Simulation summary

With WC, we obtain for InGaMgO4 (R3m) a calculated band gap of 2.0 eV.

With PET-OMat-S (machine-learned potential), we obtain for Sc3InN4 (I4/mmm) a mean atomic volume of 12 Å3/atom.

Calculations on Ta2O5 (Pmmn, #59) (+1.5% biaxial strain in the (010) plane) with CHGNet 0.3.0 (machine-learned potential) yield a mean atomic volume of 14 Å3/atom. In the lab, unstrained Ta2O5 (Pmmm) shows a volume of 12.73 Å³/atom (diffraction).

Calculations on AuAlTeSe (Pmm2, #25) with PBE+D3(BJ) yield a calculated band gap of 0.0 eV.